compound; symmetry; case; functional; remark; result; lab value
trigonal SnZrTe₄; P-3m1, no. 164; -; r2SCAN+D3(BJ); -; E_f -0.60 eV per atom; -
trigonal AlInPSb; P3m1, no. 156; -; rev-vdW-DF2; -; V/N 27.9 A^3/atom; -
ScHfCu2; P4/mmm; -0.5% uniaxial strain along [100]; PBEsol; -; "c 6.464 Å; D_calc 8.834 g/cc; mean NN distance 2.760 Å; minimum first-shell coordination distance d_min of Cu 2.742 Å; maximum first-shell Cu–neighbour separation r_max 3.351 Å; average transverse strain 0.213 %"; -
tetragonal In₂MgSi₂; P4mm, no. 99; -; PBEsol; -; E_f 0.35 eV per atom; -
monoclinic Cu₃CdO₄; Pm, no. 6; -; MACE-MPA-0 (machine-learned potential); -; frequency of the lowest Γ-point optical mode (negative values denote imaginary frequencies) 51.41 cm-1; -
monoclinic W₂S₃Se; Cm, no. 8; -0.5% axial strain in the [010] direction; PBE+D3(BJ); -; "lattice constant a 12.43 Å; lattice parameter b 3.172 Å; c 11.04 Å; D_calc 8.373 g/cc; mean NN distance 2.425 Å; minimum first-shell coordination distance d_min of Se 2.529 Å"; -
hexagonal MnB₂; P6/mmm, no. 191; (0001) plane strained biaxially by -0.8%; PBEsol; -; "lattice constant a 2.964 Å; c 2.903 Å; D_calc 5.755 g/cc; mean NN distance 1.889 Å; minimum first-shell coordination distance d_min of Mn 2.244 Å; maximum first-shell Mn–neighbour separation r_max 2.244 Å"; unstrained MnB2 (P6/mmm): a = 3.006, c = 3.038 Å (powder, 300 K, X-ray diffraction), density 5.3 g/cm³
anatase-type SnO2; I41/amd; +1.2% biaxial strain in the (001) plane; r2SCAN; -; theoretical band gap 2.24 eV; unstrained SnO2 (P42/mnm): band gap 3.5 eV (approximate)
monoclinic LuYSi₂O₇; C2/c, no. 15; -; WC; doubtful: it includes the strain energy of another functional's geometry; E_f -3.25 eV per atom; -
hexagonal Sc₁₀Ge₃Si₃; P-62m, no. 189; -; PBE; -; V/N 19.9 A^3/atom; -
Sc3Ti2N3O4; I-4m2; -; PBEsol; -; V/N 11.2 A^3/atom; -
orthorhombic AlCuRuW; Pmmm, no. 47; -; PBE; -; "D(E) averaged from about 0.2 eV below to about 0.2 eV above E_F 0.487 states/eV per atom; average v_F 4.931 10⁵ m/s"; -